Computed values

With DFT (PBEsol), we obtain for trigonal Cd1 Pb1 Sn1 Te3 (space group P3m1) a density of states within about 0.2 eV of the Fermi energy of 0.103 states/eV per atom, an isotropic shear modulus μ (Hill approximation) of 19.80 GPa, a Young's modulus (Voigt–Reuss–Hill average) of 52.33 GPa, an elastic tensor component C11 of 75.85 GPa, an elastic tensor component C12 of 33.11 GPa and an elastic tensor component C13 of 39.20 GPa.
Calculations on tetragonal N1 Ni1 Zn1 (space group P4/mmm) with vdW-DF3-opt1 yield an atomic volume of 10.9 Å³ per atom.
Calculations on monoclinic Cd1 Hg2 Mg2 Te5 (space group C2) with hybrid DFT (HSE06) yield a configurational energy (C222 ordering taken as zero) of -0.201 meV atom⁻¹.
With DFT (PBEsol), we obtain for rock-salt HfN an atomic volume of 11.3 Å³ per atom. Experiment gives HfN (Fm-3m) a volume of 11.53 Å³/atom (diffraction).
With DFT (r2SCAN), we obtain for tetragonal Bi2 Ge1 In4 Te1 (space group I-42m) a formation enthalpy of -0.15 eV per atom.
With DFT (PBEsol), we obtain for monoclinic In2 O3 (space group C2/m) (-3% biaxial strain in the (001) plane) an energy relative to the unstrained structure of 20.91 meV atom⁻¹ and an average of the two in-plane principal stresses (tension taken as positive) of -9.218 GPa.
Calculations on trigonal Ca1 Cu2 Mg1 P2 (space group P-3m1) with DFT (r2SCAN) yield a density of states within about 0.2 eV of the Fermi energy of 0.054 states/eV per atom.
With N12, we obtain for Cs2PoI6 (space group Fm-3m) a calculated band gap of 1.64 eV.
Calculations on orthorhombic Al1 Cu1 Zr1 (space group Imma) (on the lattice of TiCuAl) with DFT (r2SCAN) (remark: doubtful) yield a density of states within about 0.2 eV of the Fermi energy of 0.482 states/eV per atom and a maximum local spin moment of 0.624 μB.
Calculations on A15 V3Pt (space group Pm-3n) with MS1 yield a calculated band gap of 0.00 eV. Experiment gives V3Pt (Pm-3n) a band gap of 0 eV (A15, a metal, no gap).
With hybrid DFT (HSE06), we obtain for WRhNi2 (space group P4/mmm) a bulk elastic modulus of 281 GPa.
With DFT (r2SCAN), we obtain for orthorhombic Br1 Cr1 I2 (space group Amm2) (remark: not the ground state; doubtful) an electron band mass of 0.75 m0.
With DFT (r2SCAN), we obtain for Ag4Al3 (space group I4mm) (+2.4% biaxial strain in the (001) plane, other dimensions held) an average nearest-neighbor distance of 2.861 Å, a shortest Ag nearest-neighbour distance of 2.820 Å and a largest Ag–ligand distance in the first coordination shell of 2.986 Å.
With sX-LDA, we obtain for orthorhombic Ag2 Ge1 Mg1 Se4 (space group Fmm2) a calculated band gap of 1.00 eV.
Calculations on orthorhombic Cu1 Ga3 (space group Cmmm) with r2SCAN-L (remark: doubtful: it includes the strain energy of another functional's geometry) yield a formation enthalpy of 0.12 eV per atom.
With GW (G0W0 from HSE06), we obtain for tetragonal Cu4 La4 O4 S1 Se3 (space group P4mm) a calculated minimum direct band gap of 2.826 eV.